formula & symmetry & experimental value & functional & V/N [Å^3/atom] \\
\hline
NaBa3O & Amm2 & - & DFT-r2SCAN & 47 \\
orthorhombic ZrGeTe4 & Cmc21 & volume = 29.04 Å³/atom (150 K, diffraction) & r²SCAN+D4 & 30 \\
tetragonal Sr2Nb5O9 & P4/mmm & volume = 12.91 Å³/atom (293 K, diffraction) & r²SCANh & 13 \\
hexagonal CePd2Zn3 & P6/mmm & - & DFT-r2SCAN & 18 \\
orthorhombic SrZn4Ge2 & Cmmm & - & DFT-r2SCAN & 19 \\
trigonal Ti2TaC3 & P-3m1 & - & DFT-r2SCAN & 10 \\
orthorhombic LiSr4CuO4(CO3)2 & Amm2 & - & r²SCAN+rVV10 & 13 \\
Pd8Se & I4/mmm & - & r²SCAN+rVV10 & 15 \\
hexagonal La6ZnSi2 & P-62m & - & revTPSS & 28 \\
monoclinic Ge5Se6 & C2/m & - & DFT-r2SCAN & 23 \\
monoclinic Sc5As2 & C2/c & - & DFT-r2SCAN & 21 \\
monoclinic Lu2GeO5 & C2/c & - & DFT-r2SCAN & 14 \\